BaZrF6 (Cmme) / PET-MAD-S 1.6 (machine-learned potential) / formation energy -4.2 eV per atom
monoclinic Al<sub>2</sub>Ni<sub>3</sub>Co<sub>3</sub>Nb<sub>4</sub> (Pm) / HSE06 / formation energy -0.1 eV per atom
orthorhombic GaAlHg<sub>4</sub>Cu<sub>10</sub> (Cmmm) / LDA+SOC / formation energy 0.0 eV per atom
antifluorite Mg<sub>2</sub>Si / LDA (remark: doubtful: it includes the strain energy of another functional's geometry) / formation energy -0.2 eV per atom; vs lab value: formation enthalpy -67 kJ/mol
triclinic Zr<sub>2</sub>HfS<sub>5</sub>Te (P1) / r²SCAN+D3(BJ) / formation energy -1.7 eV per atom
RhZn2Ga (P63/mmc) / PET-MAD-S 1.6 (machine-learned potential) / formation energy -0.4 eV per atom
cubic GaCoGe (F-43m) / WC (remark: doubtful: it includes the strain energy of another functional's geometry) / formation energy -0.2 eV per atom
monoclinic Mo<sub>2</sub>V<sub>7</sub> (C2/m) / PET-OMAD-S (machine-learned potential) / formation energy -0.1 eV per atom
orthorhombic SnAgTlFCl<sub>5</sub> (Imm2) / r2SCAN / formation energy -1.2 eV per atom
tetragonal AgCo<sub>5</sub>Ti<sub>4</sub> (P4/mmm) / r2SCAN / formation energy -0.2 eV per atom
tetragonal Ga<sub>4</sub>PBi<sub>2</sub>Sb (P-42m) / LDA / formation energy 0.0 eV per atom
trigonal Sn<sub>2</sub>Zr<sub>4</sub>CN (P-3m1) / r2SCAN / formation energy -1.1 eV per atom